Simulation summary

[HSE] YPt₂Pd (P4/mmm, No. 123) (remark: without LO-TO splitting): top zone-centre optical mode = 190 1/cm
[GGA-PBEsol] Ta₃W₂Cu (P4/mmm, No. 123) (remark: without LO-TO splitting): top zone-centre optical mode = 189 1/cm
[r²SCAN] KSrCO3F (P-6m2): computed band gap = 4.7 eV [lab value: optical gap = 6.36 eV (single crystal, UV transmission cut-off wavelength)]
[GGA-PBEsol] Cu₂CdSiTe₃S (Cm, No. 8): compression modulus = 62 GPa